Calculated properties

[r²SCAN] MgTi5Ga3 in No. 193 (remark: the magnetic order is undecided): maximum on-site magnetic moment = 0.30 μB, net magnetization = 0.00 T, absolute DOS spin polarization at EF = 0.00 %, energy change from FM to the most stable non-FM ordering = -1 meV per magnetic atom
[HSE06] ZnIn2SnN4 in No. 121: calculated minimum direct band gap = 0.80 eV, calculated energy gap including spin-orbit interaction = 0.80 eV
[r²SCAN] ScFe4Al8 (211) surface in No. 139: surface energy γ = 1.96 J/m²
[r²SCAN] Y2Ir2Ge in No. 71: bulk modulus = 138 GPa
[r²SCAN] antiperovskite Ti3InC, temperature: 300 (remark: without scattering by electrons; metallic, and in good metals electrons carry most of the heat; the lattice part leaves out scattering by electrons, so may be too high): largest principal value of the r2SCAN BTE lattice thermal conductivity tensor at room temperature = 16.55 W/mK, isotope-pure κph at room temperature, averaged over directions (BTE, r2SCAN) = 17.83 W/mK, r2SCAN phonon thermal conductivity in the a direction at room temperature from Boltzmann transport theory = 16.55 W/mK, component of the lattice thermal conductivity tensor along b at room temperature (DFT-r2SCAN, BTE) = 16.55 W/mK, κL,c(300 K) from DFT (r2SCAN) + phonon BTE = 16.55 W/mK
[r²SCAN] Fe9Ga in P4/mmm: bulk modulus = 165 GPa
[r²SCAN] La2ZnPdO6 in No. 14: E_f = -2.42 eV/atom
[r²SCAN] MgCoGe in P4/nmm (remark: the magnetic order is undecided): maximum on-site magnetic moment = 0.36 μB, net magnetization = 0.00 T, absolute DOS spin polarization at EF = 0.00 %, energy change from FM to the most stable non-FM ordering = -1 meV per magnetic atom
[r²SCAN] fergusonite YbNbO4: V/N = 11.9 A^3/atom
[r²SCAN] Mg2VO4 in No. 141: V/N = 10.3 A^3/atom
[derived from the RPA on formation and cohesion (on r²SCAN's orbitals)] FeIr4 in No. 87: −ΔHf per unit mass (RPA) = 0.06 kJ/g
[r²SCAN+rVV10] Ba3Sc4O9 in R-3m: net spin moment = 0.00 μB/atom
[r²SCAN] antiperovskite MgCo3C (111) surface: electron work function = 4.61 eV
[r²SCAN+U] Gd2Cu(SO4)2(TeO3)2 in No. 2: shear modulus = 33 GPa, Young modulus = 84 GPa
[r²SCAN] WNi2 in No. 71: mass per unit volume = 13.77 g/cm3, decomposition energy (negative if stable) = 24 meV atom⁻¹, energy of cohesion = 5.79 eV/atom, DOS at the Fermi level = 0.58 per eV per atom
[r²SCAN] Mn2Pd3 (107) surface in No. 139: electron work function = 4.54 eV
[r²SCAN] Mg2Al2Te2S3 in No. 164: net spin moment = 0.00 μB/atom
[r²SCAN+DMFT at 600 K with a fixed double counting, paramagnetic] Er6MnBi2 in No. 189 (remark: 4f levels left out; 4f moments left out): Eg (DMFT, paramagnetic) = 0.0 eV, DMFT mass enhancement = 1.10, DMFT electronic specific heat coefficient per formula unit = 10.5 mJ/(mol K²), largest equal-time local moment ⟨m_z²⟩^(1/2) from dynamical mean-field theory (DMFT) = 2.32 μB, largest dynamically screened local magnetic moment along a single axis in the paramagnetic phase (DMFT) = 0.50 μB
[r²SCAN] SrRuO3 in No. 62: V/N = 12.1 A^3/atom [experiment: volume 12.08 Å³/atom (diffraction)]
[r²SCAN] Ni4CuGa3 in No. 123: bulk modulus = 181 GPa
[r²SCAN] MnCoP2 in No. 31: maximum on-site magnetic moment = 1.68 μB, net magnetization = 0.00 T, absolute DOS spin polarization at EF = 0.00 %, energy change from FM to the most stable non-FM ordering = -24.9 meV per magnetic atom
[HSE06 with spin-orbit coupling] CaGeTe2 in No. 166: Eg,dir − Eg (HSE06+SOC) = 0.00 eV, SOC-induced band gap narrowing (HSE06) = 0.22 eV
[r²SCAN] Cu2CoO4 in No. 12: shear modulus = 54 GPa, Young modulus = 146 GPa
[r²SCAN+rVV10] Sr5Bi2Te2Se6 in No. 164: net spin moment = 0.00 μB/atom